Calculated properties

Measurements on MgO2 (Pa-3) find an optical gap of 4.41 eV (nanostructure, UV-Vis absorption). We ran GAM on MgO2 (Pa-3) (-1.5% biaxial strain in the (001) plane) and found that its computed min. direct gap is 4.309 eV.
We ran HSE06 on rhombohedral In7PAs6 (#160) (+1% uniaxial strain parallel to [11-20]) and found that its computed min. direct gap is 0.416 eV, its strain energy per atom is 0.711 meV atom⁻¹ and its axial stress under uniaxial loading (tensile positive) is 0.818 GPa.
We ran HSE06 on rhombohedral CsAlSbH (#160) and found that its computed min. direct gap is 2.370 eV.
We ran r²SCAN+D3(BJ) on YAt3 (Cmcm) and found that its computed min. direct gap is 1.787 eV.